Simulation summary

Within PBEsol, NiAg in R-3m is found to have a calculated band gap E_g of 0.0 eV. Within PBEsol, cotunnite HfO2 in Pnma (+2.4% biaxial strain in the (001) plane, other dimensions held) is found to have a strain energy of 19.25 meV/atom and a mean biaxial stress (tension positive) of 12.33 GPa. ClF in P2_1/c (pressurized to 4.5 GPa) was studied in DD-r2SCANH, where its calculated band gap E_g equals 5.4 eV. ordered In0.4Ga0.4Al0.2As in I-4m2 was studied in sX-LDA, where its calculated band gap E_g equals 0.8 eV. ZnPb3S3Se in R3m was studied in HISS (remark: doubtful: it relaxed to a cell whose proportions differ from the given one's by over 8%), where its calculated direct gap E_g,dir equals 1.393 eV. Li2HgSiS3Te in Cm was studied in PBEsol (remark: doubtful), where its ε(0) equals 12. Within mBEEF, IrAgZn4Si2 in P-6m2 (on the lattice of IrRhZn4Si2) is found to have a near-Fermi-level density of states (DOS, window half-width ≈ 0.2 eV) of 0.230 states/eV per atom. Within PBEsol+DMFT, Rh2Ni3 in Immm (-0.5% biaxial strain in the (100) plane) is found to have a calculated band gap E_g of 0.0 eV. Ag2InBiCl6 in R3 was studied in r2SCAN, where its hole effective mass (harmonic mean over directions) equals 1.368 m₀. Within HSE06, PbTe in P63/mmc (-0.8% uniaxial strain along [11-20]) is found to have a calculated band gap E_g of 0.4 eV. When unstrained PbTe (rock salt, Fm-3m) is measured, the band gap is 0.19 eV (4 K, earlier experiment). Na4Cu2PSb in Amm2 was studied in HSE12s, where its V/N equals 22 Å3/atom. ScBiSe3 in P21/m was studied in optB88-vdW, where its conduction-band effective mass equals 0.58 m₀. H4PbNCl3 in R3 (sheared by +1.12% between the [1-100] and [0001] axes) was studied in HSE06, where its calculated direct gap E_g,dir equals 3.755 eV. Ti3Zn2Ga in P4/mmm was studied in PET-OMat-S (machine-learned potential), where its V/N equals 16 Å3/atom. ordered Ga0.75Al0.25P0.5Sb0.5 in P3m1 (ε_[11-20] = -1%, uniaxial) was studied in r2SCAN, where its average transverse strain equals 0.215 %. Within HSE06, Sc2TlO4F in C2/m is found to have a calculated band gap E_g of 3.0 eV. Within r2SCAN, B5N3PAs in Imm2 (pressurized to 6 GPa) is found to have a V/N of 8 Å3/atom. Within revPBE0, RaAs2O6 in P-31m is found to have a calculated band gap E_g of 6.0 eV. BeZnTe2 in P-4m2 (-0.8% uniaxial strain along [110]) was studied in HSE12s, where its calculated band gap E_g equals 2.5 eV. wurtzite ZnO (sheared by +1.5% between the [0001] and [11-20] axes) was studied in r2SCAN-L, where its strain energy equals 0.337 meV/atom and its shear stress τ equals 0.570 GPa. LaIrSn3 in I4mm was studied in HSE06, where its formation enthalpy equals -0.7 eV atom⁻¹. Within PBEsol, Zn4SnSe5 in I4/mmm (lattice parameters set to Cd4SnSe5 values) is found to have a lowest zone-center optical phonon frequency (negative if imaginary) of -102.8 1/cm. Within TPSS, MgY3N in Pm-3m is found to have a calculated band gap E_g of 0.0 eV. Within PBEsol, PrOF in P4/nmm is found to have a lowest zone-center optical phonon frequency (negative if imaginary) of 95.10 1/cm.